Computed values

Q: What does r2SCAN give for MoZn3 (space group Pm-3m)?
A: The volume is 14.0 Å³/atom.

Task: estimate the PBEsol result for Mo3Si4Ti3 (space group #38).
Answer: volume 14.3 Å³/atom

Task: estimate the PET-MAD-S 1.6 (machine-learned potential) result for TaVN2 (space group P-6m2) (-2.4% biaxial strain in the (10-10) plane).
Answer: volume 9.4 Å³/atom

Task: estimate the PBE result for ordered KTa0.5Nb0.5O3 (space group #225) (under biaxial strain of -0.8% in the (001) plane).
Answer: volume 12.9 Å³/atom

Task: estimate the PET-MAD-S 1.6 (machine-learned potential) result for rammelsbergite (NiAs2) (space group Pnnm) (-1.6% biaxial strain in the (001) plane).
Answer: volume 16.0 Å³/atom
Experiment gives unstrained NiAs2 (Pnnm) a volume of 16.29 Å³/atom (diffraction).

Task: estimate the PBE result for CaZn2S2Te (space group Imm2).
Answer: volume 26.6 Å³/atom

Task: estimate the PET-OMat-S+D3(BJ) (machine-learned potential) result for AlB2P2Sb (space group #156) (under 5 GPa pressure).
Answer: volume 15.8 Å³/atom

Q: What does LDA give for NW (space group #225)?
A: The volume is 9.8 Å³/atom.
In experiments on NW (P-6m2), the volume is 10.23 Å³/atom (diffraction).

Task: estimate the PBE result for spinel Cr2Se4Zn.
Answer: volume 21.2 Å³/atom

Q: What does PBEsol give for ordered AgCl0.8Br0.2 (space group #12) (under biaxial strain of +1.5% in the (001) plane)?
A: The volume is 20.9 Å³/atom.

Task: estimate the SevenNet-l3i5 (machine-learned potential) result for ordered Ge0.875Sn0.125 (space group #156) (under biaxial strain of -3% in the (0001) plane).
Answer: volume 24.3 Å³/atom

Q: What does SevenNet-l3i5 (machine-learned potential) give for NbSi6VW (space group #3)?
A: The volume is 13.8 Å³/atom.

Task: estimate the PBE result for NNb (space group #109).
Answer: volume 11.0 Å³/atom
In experiments on NNb (Fm-3m), the volume is 10.47 Å³/atom (diffraction).

Task: estimate the r2SCAN result for N3RuTa2 (space group #143).
Answer: volume 11.3 Å³/atom

Q: What does MACE-MPA-0 (machine-learned potential) give for ordered NaMnAs0.5P0.5 (space group #99) (remark: not the ground state)?
A: The volume is 18.1 Å³/atom.

Task: estimate the LDA result for elpasolite-type AgCs2F6In.
Answer: volume 17.2 Å³/atom

Task: estimate the LDA result for CuGeInS4 (space group #82) (under biaxial strain of -1.2% in the (001) plane).
Answer: volume 20.7 Å³/atom

Task: estimate the PBE result for PtGe3SeSTe2 (space group Pm).
Answer: volume 23.2 Å³/atom

Q: What does rev-vdW-DF2 give for ordered GeS0.125Se0.875 (space group #6) (+1.2% [010] uniaxial strain)?
A: The volume is 23.3 Å³/atom.

Q: What does MACE-MPA-0 (machine-learned potential) give for Pb2HfZrO6 (space group Fm-3m)?
A: The volume is 14.6 Å³/atom.

Q: What does GFN1-xTB (tight binding) give for C2Ge2Si3Zr (space group #160) (under 2.5 GPa pressure)?
A: The volume is 16.9 Å³/atom.

Task: estimate the PBE result for CsKH6SnO6 (space group R3) (+3% biaxial strain in the (0001) plane).
Answer: volume 12.5 Å³/atom

Task: estimate the rev-vdW-DF2 result for Bi4GeTe7 (space group #164).
Answer: volume 33.3 Å³/atom

Q: What does PET-OMAD-S (machine-learned potential) give for BiI4Tl (space group #65)?
A: The volume is 46.2 Å³/atom.

Task: estimate the r2SCAN+rVV10 result for CaMn2PAs (space group P3m1) (at 2 GPa).
Answer: volume 19.7 Å³/atom

Q: What does PBEsol+D3(BJ) give for α-quartz O2Si (space group #154)?
A: The volume is 12.3 Å³/atom.
Experiment gives O2Si (P3221) a volume of 12.56 Å³/atom (diffraction).

Task: estimate the PBE result for Ba3Nb2O9Sr (space group #164) (under biaxial strain of -1.5% in the (0001) plane).
Answer: volume 15.9 Å³/atom
As measured, unstrained Ba3Nb2O9Sr (P63/mmc) has a volume of 16.33 Å³/atom (diffraction).

Q: What does LDA give for Be2MgP2 (space group #164) (-2.4% [11-20] uniaxial strain)?
A: The volume is 13.6 Å³/atom.

Q: What does PET-OMat-S (machine-learned potential) give for BaPbZr2O6 (space group Amm2)?
A: The volume is 15.1 Å³/atom.

Q: What does MACE-MPA-0 (machine-learned potential) give for double perovskite La2LiO6Ta?
A: The volume is 13.3 Å³/atom.

Q: What does r2SCAN give for ordered Ge0.5Sn0.5S0.5Te0.5 (space group #123)?
A: The volume is 26.4 Å³/atom.

Task: estimate the PET-MAD-S 1.6+D3(BJ) (machine-learned potential) result for GeO6Si2 (space group #21) (+3% [010] uniaxial strain).
Answer: volume 14.6 Å³/atom